DFT results

r2SCAN run on trigonal WMo2N3 (P-3m1), under uniaxial strain of +2% in the [0001] direction, other dimensions fixed finished: nearest-neighbor distance averaged over all atoms = 2.188 Å, distance from tungsten to the closest atom in its first coordination shell = 2.184 Å, longest W bond length in the first coordination shell = 2.192 Å
HSE06@PBE run on rhombohedral LiInCl4 (R-3m), pressure: 4 GPa finished: calculated band gap = 3.5 eV
HSE06@PBE run on tetragonal CdHfAs2O8 (I-4m2), -2.4% equibiaxial strain in (001) finished: calculated band gap = 4.5 eV
PBEsol run on rhombohedral Ta3NbCo8 (R3m), FM finished: mean atomic volume = 12 Å³ per atom
LDA run on hexagonal gallium phosphide finished: bulk modulus = 86 GPa; vs experiment: GaP (cubic, F-43m): bulk modulus = 89 GPa
RPBE run on monoclinic Mg2CdHgTe4 (Cm), -1.5% equibiaxial strain in (001) finished: calculated band gap = 1.0 eV
PBE+U run on Y2CoO4 (Cmce) finished: magnetization M = 0.0 Bohr magnetons per atom
PBEsol run on rhombohedral Si5C3Ge2 (R3m), -1% equibiaxial strain in (0001) finished: mean atomic volume = 13 Å³ per atom
HSE06@PBE run on Cs2ZnBr4 (Pnma), +1.5% uniaxial strain along [010] finished: calculated band gap = 5.1 eV
PBEsol run on M'-yttrium tantalate (P2/c), under uniaxial strain of +2% in the [001] direction, other dimensions fixed finished: calculated band gap = 4.0 eV; vs experiment: unstrained YTaO4 (P2/c): band gap = 5.1 eV (powder, absorption edge and luminescence excitation)
PBE run on tetragonal Fe3Co3Ga2C (P4mm), pressure: 6 GPa finished: near-Fermi-level density of states (DOS, window half-width ≈ 0.2 eV) = 0.678 states/eV per atom, spin polarization near EF = -65.27 %, largest atomic spin magnetic moment = 2.235 μ_B
PBEsol run on orthorhombic WPN3 (Amm2) finished: longest W bond length in the first coordination shell = 2.014 Å
r²SCAN+D3(BJ) run on orthorhombic LiBiI4 (Imma), -0.5% equibiaxial strain in (001) finished: calculated band gap = 2.1 eV
PBE run on tetragonal Na4IrO4 (I4/m) finished: a-axis lattice constant = 7.262 Å, lattice parameter c = 4.762 Å, crystallographic density Dx = 4.605 g/cc, nearest-neighbor distance averaged over all atoms = 2.101 Å, distance from iridium to the closest atom in its first coordination shell = 1.938 Å, longest Ir bond length in the first coordination shell = 1.938 Å; vs experiment: a = 7.184, c = 4.725 Å (tetragonal, 300 K, powder XRD)
PBEsol run on orthorhombic CdSn2O5 (Cmcm) finished: mean atomic volume = 15 Å³ per atom
PBEsol run on InAl2 (I4/mmm), at 12 GPa (remark: without LO-TO splitting) finished: highest Γ-point phonon frequency = 338 cm-1
PBE run on trigonal NbMo2 (P-3m1), [1-100], [0001] shear strain component = +1.5% finished: minimum optical phonon frequency ω_min at the Γ point (imaginary modes negative) = 197.0 cm-1
PBEsol run on NbMoO5 (Amm2), +2% biaxial strain in the (010) plane (remark: doubtful) finished: magnetization M = 0.0 Bohr magnetons per atom
PBE run on germanium selenide, freestanding sheet, uniaxial strain εxx = +0.75%, x ∥ shortest lattice vector (remark: without LO-TO splitting) finished: highest Γ-point phonon frequency = 232 cm-1
PET-OMat-S (machine-learned potential) run on rhombohedral La2Mg17 (R-3m) finished: mean atomic volume = 25 Å³ per atom; vs experiment: La2Mg17 (P63/mmc): volume = 25.05 Å³/atom (diffraction)
PBE run on HfTiN2 (P4/mmm) finished: mean atomic volume = 11 Å³ per atom
r2SCAN run on hexagonal MgY2Te4 (P-6m2), -1% equibiaxial strain in (0001) finished: mean atomic volume = 40 Å³ per atom
PBE run on monoclinic In2GaAl3P6 (Cm) finished: formation enthalpy = -0.4 eV per atom
LDA+U run on orthorhombic AsBiO4 (Cmcm) finished: hole effective mass (harmonic mean over directions) = 0.590 m₀
MEAM (force field) run on orthorhombic MnCoNi6 (Pmm2), uniaxial strain ε = +1.5% along [001] finished: mean atomic volume = 11 Å³ per atom
vdW-DF-cx run on tetragonal RuCuAl4 (P4/mmm) (remark: doubtful: it includes the strain energy of another functional's geometry) finished: formation enthalpy = -0.2 eV per atom
PBE run on rhombohedral Cs6OBr4 (R-3c), -1.6% equibiaxial strain in (0001) finished: energy relative to the unstrained structure = 1.417 meV/atom, average in-plane stress (tensile positive) = -0.309 GPa
LAK run on tetragonal chromium nitride (I4/mmm) finished: mean atomic volume = 9 Å³ per atom; vs experiment: CrN (Fm-3m): volume = 8.92 Å³/atom (diffraction)
PBE run on rhombohedral BaAl2HfO6 (R32), pressure: 4 GPa (remark: doubtful) finished: ⟨dNN⟩ (Hf site, 3-fold coordination) = 2.053 Å
MACE-MPA-0 (machine-learned potential) run on orthorhombic PtNiSi2 (Pmn21), uniaxial strain ε = +0.75% along [010] finished: energy relative to the unstrained structure = 0.365 meV/atom, uniaxial normal stress (compression negative) = 1.111 GPa
PBEsol run on orthorhombic HfTiGe2 (Amm2) finished: longest Ti bond length in the first coordination shell = 3.083 Å
PET-OMat-S (machine-learned potential) run on hexagonal PrRu3C2 (P6/mmm) finished: Hill-averaged shear modulus GH = 131.0 GPa, isotropic Young's modulus in the Voigt–Reuss–Hill (VRH) scheme = 332.3 GPa, second-order elastic constant C11 = 442.6 GPa, second-order elastic constant C12 = 153.1 GPa, second-order elastic constant C13 = 119.6 GPa, second-order elastic constant C33 = 486.7 GPa